- Be2CoBO3F3 (Cm): r2SCAN+U+rVV10 magnetic moment per atom 0.00 Bohr magnetons per atom
- sodium yttrium sulfide (R3̄m, No. 166), compare: mixture: PBEsol DFT energy gap at the PBEsol level 2.14 eV [expt.: NaYS2 (R-3m): band gap = 4.01 eV (doped, band edge in photoluminescence excitation)]
- EuCuTeF (P4/nmm): r²SCAN ρ 7.44 g/cm³, crystal binding energy relative to isolated atoms 4.36 eV atom⁻¹
- SrAg2SiS4 (I-42m): DD-r2SCANH with spin-orbit coupling Eg^dir − Eg (DD-r2SCANH) 0.54 eV